Calculated properties

PBEsol+D3(BJ) run on Ga2S5 in #87 finished: theoretical band gap = 2.0 eV
LDA run on ZrPtS3Te in #156 finished: theoretical band gap = 0.0 eV
HSE12s run on GeSi5 in #44, under 2 GPa pressure finished: theoretical band gap = 1.0 eV
HISS run on Co3Si in Pm-3m, -0.75% biaxial strain in the (111) plane finished: theoretical band gap = 0.0 eV [experimental value: unstrained Co3Si (phase not stated): band gap = 0 eV (metallic, no gap)]
r2SCAN run on ZrNbW2N2 in #38 finished: theoretical band gap = 0.0 eV
LDA run on CrB-type YSi finished: theoretical band gap = 0.0 eV [experimental value: band gap = 0 eV (metallic, no gap)]
r²SCAN+SOC run on Ti3LiAl2 in #65, same cell size and shape as Ti3ZnAl2 finished: theoretical band gap = 0.0 eV
r2SCAN run on W2TiMoS8 in #156 finished: theoretical band gap = 0.0 eV
N12-SX run on SO2 in P1, at 2 GPa finished: theoretical band gap = 4.1 eV
DSH run on CsRbLi2Zn2O4 in #21, -1% [001] uniaxial strain finished: theoretical band gap = 5.8 eV
r2SCAN run on AgAl in #63 finished: theoretical band gap = 0.0 eV
N12-SX run on CsC2O2 in #12, +2.4% [010] uniaxial strain finished: theoretical band gap = 4.3 eV
WC run on Nb5AlC2 in #187 finished: theoretical band gap = 0.0 eV
r²SCAN+D3(BJ) run on BNbO4 in #216, -1% (001) biaxial strain finished: theoretical band gap = 4.9 eV
DD-PBE0 run on monoclinic HfO2 in #14, -2% (010) biaxial strain finished: theoretical band gap = 6.1 eV [experimental value: unstrained HfO2 (monoclinic, P21/c): band gap = 5.8 eV]
HISS run on FrRbAg2Te2 in #164, under 3 GPa pressure finished: theoretical band gap = 1.8 eV
revM11 run on BaSiS3 in #12, same cell size and shape as BaSiSe3 finished: theoretical band gap = 8.8 eV
DD-r²SCANH run on InAl3As2Sb2 in #160, +1.5% (0001) biaxial strain finished: theoretical band gap = 1.2 eV
MS-B86bl run on YSc2Rh3 in P4/mmm finished: theoretical band gap = 0.0 eV
LDA run on Ga2SiTe in I-42d, -1% uniaxial strain along [001] finished: theoretical band gap = 0.8 eV
HSE06 run on CsCl-type SrTe finished: theoretical band gap = 1.1 eV [experimental value: SrTe (Fm-3m): smallest direct gap = 3.6 eV (optical spectroscopy)]
PBEsol run on Pb7Sn3 in #12, -2% (001) biaxial strain finished: theoretical band gap = 0.0 eV
HSE06 run on RbLiTeO4 in #82 finished: theoretical band gap = 4.9 eV
r²SCAN50 run on Zn5S2Se3 in Imm2, +2.4% uniaxial strain along [010], other dimensions held finished: theoretical band gap = 5.1 eV [experimental value: ZnS0.4Se0.6 (alloy, F-43m): band gap = 2.83 eV (film, optical transmittance)]